formula & space group & theory & mean atomic volume [Å^3/atom] & observed \\
\hline
LiPO₃ & Aem2 & r2SCAN meta-GGA & 11.9 & LiPO3 (P21/c): volume = 11.91 Å³/atom (diffraction) \\
Fe₂Se₃ & C2/m & r2SCAN meta-GGA & 26.1 & - \\
Li₃SbO₄ & P-1 & r2SCAN meta-GGA & 9.4 & Li3SbO4 (P2/c): volume = 9.49 Å³/atom (293 K, diffraction) \\
ScTiPt & Pnma & r2SCAN meta-GGA & 18.6 & - \\
Fe₃Al & P6₃/mmc & r2SCAN meta-GGA & 12.2 & - \\
MnAlSiN₃ & Cc & r2SCAN meta-GGA & 10.7 & - \\
PtTeI₈ & C2 & optB86b-vdW & 37.5 & - \\
Gd₂TeS₂ & P-3m1 & r2SCAN+D3 & 26.8 & - \\